DFT results

MgRu2OsSi4 (P-1) was studied in r2SCAN+rVV10, where its atomic volume equals 14.0 A^3/atom.

Cu4Rh2Cs2P5 (I4/mmm) was studied in GGA-PBEsol, where its atomic volume equals 19.4 A^3/atom.

TcLiO4 (Cmcm) was studied in r²SCAN, where its atomic volume equals 13.1 A^3/atom.

LiGeBO4 (I-4) was studied in r²SCAN, where its atomic volume equals 10.0 A^3/atom. Experiment gives it a volume of 9.99 Å³/atom (diffraction).